In the lab, ZnSb2O6 (P42/mnm) shows a volume of 11.19 Å³/atom (diffraction).
Task: estimate the optB86b-vdW result for trirutile ZnSb2O6.
Answer: cell volume per atom 11.6 A^3/atom

Task: estimate the DFT-PBEsol result for BaHo2ZnO5 in Pnma, #62.
Answer: ion-clamped dielectric constant 4.62

Task: estimate the HSEsol result for eskolaite (Cr2O3) (remark: the highest polar mode's).
Answer: Γ-point TO mode frequency 638 1/cm

When Ag2GeS3 (Cmc21) is measured, the formation enthalpy is -198 kJ/mol, or -0.342 eV/atom (298 K, EMF).
Q: What does DFT-PBEsol give for Ag2GeS3 in Cmc2_1, #36?
A: The heat of formation is -0.23 eV/atom.

In experiments on SrFe12O19 (P63/mmc), the volume is 10.39 Å³/atom (diffraction).
Task: estimate the r2SCAN+rVV10 result for SrFe12O19 in P6_3/mmc, #194.
Answer: cell volume per atom 10.6 A^3/atom

Task: estimate the vdW-DF-cx result for HgCdSBr in Cmmm, #65.
Answer: length of lattice vector a 9.428 Å, b 16.452 Å and unit cell dimension c 5.470 Å

When SrWO4 (I41/a) is measured, a = 5.408, c = 11.932 Å (scheelite).
Q: What does revTPSS give for tetragonal SrWO4?
A: The length of lattice vector a is 5.446 Å and the unit cell dimension c is 11.946 Å.

As measured, CsNbB2O6 (Pmn21) has a = 7.527, b = 3.988, c = 9.717 Å (diffraction, on the paper's own axes).
Q: What does vdW-DF2 give for CsNbB2O6 in Pmn21?
A: The length of lattice vector a is 7.672 Å, the b is 4.072 Å and the unit cell dimension c is 9.895 Å.